Simulation summary

At the r²SCAN level, Cs2 Hg1 Rb2 Sb2 (R-3m) (under biaxial strain of +2% in the (0001) plane) shows a calculated bandgap of 1.0 eV. According to LDA, Al3 As4 B1 (Cm) (lattice parameters set to Ga3BAs4 values) has a calculated bandgap of 0.9 eV. At the TM level, As4 B1 Ga4 Sb1 (R3m) shows a calculated bandgap of 0.0 eV. According to rev-vdW-DF2, Mo1 Nb1 S8 W2 (Pmm2) (sheared by +2.4% between the [001] and [100] axes) has a calculated bandgap of 0.0 eV. At the r²SCAN level, NaInO2 (R-3m) (-1.6% uniaxial strain along [1-100]) shows a calculated bandgap of 2.7 eV. Experiment gives unstrained NaInO2 (R-3m) a band gap of 3.85 eV (powder, diffuse reflectance). At the vdW-DF-cx level, Ca1 Hf3 O9 Pb2 (Cmmm) shows a calculated bandgap of 2.9 eV. According to HSE06, GeSe2 (I-42d) has a calculated bandgap of 2.6 eV. As measured, GeSe2 (amorphous) has an optical gap of 2.25 eV. At the rev-vdW-DF2 level, O4 S1 Zn2 (P2/c) shows a calculated bandgap of 2.4 eV. At the rVV10 level, fcc Rn (R-3m starting geometry) shows a calculated bandgap of 4.3 eV. At the PBEsol level, Ag1 Cd1 Cu1 Si1 Te4 (I-4) (under biaxial strain of +0.8% in the (001) plane) shows a calculated bandgap of 0.2 eV. According to r²SCAN, C1 Hf2 N4 Ti3 (I4mm) (under biaxial strain of -3% in the (110) plane) has a calculated bandgap of 0.0 eV. At the WC level, Ba2ScTaO6 (P4/mmm) shows a calculated bandgap of 1.0 eV. When Ba2ScTaO6 (Fm-3m) is measured, the band gap is 4.66 eV (powder, diffuse reflectance). At the r2SCAN+rVV10 level, C2 N4 Si1 (Pn-3m) shows a calculated bandgap of 4.8 eV. According to SCAN+rVV10, Re2 S5 Te3 W2 (P3m1) (under biaxial strain of +1% in the (0001) plane) has a calculated bandgap of 0.0 eV. At the HSE06+D3(BJ) level, Cr2 S3 Se1 (P3m1) (under biaxial strain of +1% in the (0001) plane) shows a calculated bandgap of 0.5 eV. At the HSE06 level, reidite (zirconium(IV) silicate) (external pressure of 4 GPa) shows a calculated bandgap of 6.1 eV. When ZrSiO4 (phase not stated) at ambient pressure is measured, the band gap is 6.5 eV. According to DD-r2SCANH, Cl6 Na2 Sn1 Zn1 (R3) has a calculated bandgap of 4.7 eV. According to HSE06@PBE, Hg2SO4 (P2/c) has a calculated bandgap of 3.0 eV. According to evGW@r2SCAN, Cd4 Se7 Te1 Zn4 (Pmm2) has a calculated bandgap of 1.7 eV. At the r2SCAN+SOC level, Ru5CoNi2 (I4/mmm) shows a calculated bandgap of 0.0 eV. According to PBEsol+D3(BJ), Al2 Ga1 In3 N6 (Cm) has a calculated bandgap of 0.9 eV. At the evGW0@r2SCAN level, Ca1 I4 Tl2 (C2/m) shows a calculated bandgap of 4.6 eV. According to TASK, Cl6 Fe2 Pb1 (P-31m) has a calculated bandgap of 0.0 eV. According to WC, L10 FeNi (P4/mmm) (uniaxially strained by +2.4% along [001], zero transverse strain) has a calculated bandgap of 0.0 eV.